formula & symmetry & case & theory & remark & calculated min. direct gap [eV] & experimental value \\
\hline
ordered Cd$_{0.5}$Zn$_{0.5}$SiO$_{3}$ & R3 & - & HSE06@PBE & - & 4.964 & - \\
ordered Ge$_{0.25}$Si$_{0.75}$ & Imm2 & (010) biaxial strain, ε = +0.5% & DFT-PBEsol & - & 0.568 & - \\
GeS & R3m & +1.5% biaxial strain in the (0001) plane & DFT-PBE & - & 0.565 & unstrained GeS (Pnma): smallest direct gap 1.7 eV (single crystal, 20 K, photoreflectance) \\
SnGe3O8 & C2/m & - & PBE0@PBE & - & 3.342 & - \\
Zn7S6Se & Imm2 & - & DFT (LDA) & - & 1.755 & - \\
ordered In$_{0.875}$Al$_{0.125}$N & Pm & (001) biaxial strain, ε = +1% & DFT-HSE06 & - & 1.016 & - \\
NiSi$_{3}$P$_{4}$ & I$\bar{4}$2m & - & GW (G0W0 from PBEsol) & - & 0.760 & - \\
Sc$_{2}$SnTe$_{4}$ & R$\bar{3}$m & - & DFT (LDA) & doubtful: the gap is so narrow that the bands may be crossed or inverted & 0.579 & - \\
ordered Si$_{0.5}$Ge$_{0.5}$ & Pmna & (001) biaxial strain, ε = -2% & TASK & - & 1.177 & - \\
TiSe$_{2}$ & P4$_{2}$/nmc & - & DFT-HSE06 & - & 0.535 & TiSe2 (P-3c1): band gap 0.11 eV (film, 2 layers, 10 K, ARPES) \\
1T-PtS2 & P-3m1 & on the lattice of PtSe2 & DFT-HSE06 & - & 1.121 & - \\
Ti$_{2}$PbSrO$_{6}$ & I4mm & - & HSE03 & - & 3.247 & - \\
Zn2SnGeO6 & R3 & - & mBJ & - & 3.593 & - \\
BaI$_{2}$ & P$\bar{3}$m1 & - & PBE+D3(BJ) & - & 3.889 & - \\
ordered AlTe$_{0.5}$Se$_{0.25}$S$_{0.25}$ & P3m1 & - & GW (G0W0 from PBE) & - & 2.183 & - \\
CsCdF2I & Pmmm & +1% biaxial strain in the (001) plane, other dimensions held & PBE+D3(BJ) & - & 2.299 & - \\
Zr2Fe2AsI & R3m & at 10 GPa & DFT-r2SCAN & - & 1.353 & - \\
GaN & P6$_{3}$/mmc & under an applied pressure of 10 GPa & DFT-PBEsol & - & 1.896 & GaN (2H, P63mc) at ambient pressure: band gap 3.4 eV \\
ordered In$_{0.5}$Al$_{0.5}$As$_{0.5}$Sb$_{0.5}$ & Pmm2 & in the unit cell of InGaAsSb & DFT-PBE & doubtful: the gap is so narrow that the bands may be crossed or inverted & 0.022 & - \\
Ge$_{2}$SbAsTe$_{5}$ & P3m1 & - & HSEsol & doubtful: the step to a band edge, which was taken from another method's bands, may not hold here & 0.418 & - \\
SnSSe & C2/m & +1% [010] uniaxial strain & r2SCAN+rVV10 & - & 1.180 & - \\
SiO2 & P6222 & -3% uniaxial strain along [1-100] & GLLB-SC & - & 9.764 & unstrained SiO2 (P42/mnm): optical gap 8.75 eV (single crystal, 290 K, optical absorption threshold) \\
ordered Cd$_{0.5}$Zn$_{0.5}$Se$_{0.5}$Te$_{0.5}$ & Pm & - & HSE06@PBE & - & 1.338 & - \\
SbNbO$_{4}$ & Pna2$_{1}$ & - & DFT-r2SCAN & - & 3.100 & band gap 3.1 eV (powder, diffuse reflectance) \\
WZ AlAs & - & - & HSE06@PBE & - & 2.485 & AlAs (zincblende, F-43m): smallest direct gap 3.0 eV \\
Al$_{5}$YN$_{6}$ & P3m1 & (11$\bar{2}$0) in-plane biaxial strain of +4.5%, no out-of-plane cell relaxation & HSE06@PBE & - & 3.561 & - \\
3C-SiC & F$\bar{4}$3m & - & DFT (LDA) & - & 4.549 & smallest direct gap 6.0 eV (3C, 298 K) \\
CaZnCl4 & - & sheet, +1.5% biaxial strain in its plane & DFT-PBE & - & 4.140 & - \\
ordered In$_{0.4}$Ga$_{0.4}$Al$_{0.2}$P & R3m & - & DFT-PBEsol & - & 0.869 & - \\
ordered In$_{0.5}$Ga$_{0.5}$P$_{0.75}$As$_{0.25}$ & R3m & +3% [0001] uniaxial strain & DFT-HSE06 & - & 0.778 & - \\
ordered Cd$_{0.4}$Zn$_{0.6}$Se$_{0.2}$Te$_{0.8}$ & R3m & - & B3LYP & - & 1.624 & - \\
ordered Hf$_{0.5}$Zr$_{0.5}$O$_{2}$ & Pmmn & - & r2SCAN+D3(BJ)-ATM & - & 4.785 & - \\